Computed values

Within PBE0, rocksalt CaTe (Fm-3m) is found to have a calculated lowest direct bandgap of 4.22 eV.

γ-CsPbI3 (Pnma) (on the r2SCAN+rVV10 structure) was studied in DD-RSH-CAM with spin-orbit coupling, where its calculated lowest direct bandgap equals 1.74 eV.

Within HSE06, calcite-type FeBO3 (R-3c) is found to have a calculated lowest direct bandgap of 3.67 eV.

Within r2SCAN0, vacancy-ordered double perovskite Cs<sub>2</sub>TeBr<sub>6</sub> (on the r2SCAN+rVV10 structure) is found to have a calculated lowest direct bandgap of 3.56 eV.

pyrite-type ZnS<sub>2</sub> (on the r2SCAN structure) was studied in an optimally tuned hybrid with spin-orbit coupling, where its calculated lowest direct bandgap equals 3.09 eV.

chalcopyrite AlCuTe<sub>2</sub> (on the r2SCAN+rVV10 structure) was studied in an optimally tuned hybrid with spin-orbit coupling, where its calculated lowest direct bandgap equals 2.20 eV. In the lab, it shows a band gap of 2.06 eV.

Ba<sub>2</sub>B<sub>10</sub>O<sub>17</sub> (P-1) was studied in rVV10, where its calculated lowest direct bandgap equals 5.74 eV.

Within HSE06, Nb<sub>3</sub>Se<sub>5</sub>Cl<sub>7</sub> (P2<sub>1</sub>/m) (remark: it relaxed far from the starting structure) is found to have a calculated lowest direct bandgap of 2.24 eV. In experiments on it, the band gap is 1.49 eV (monoclinic, 300 K).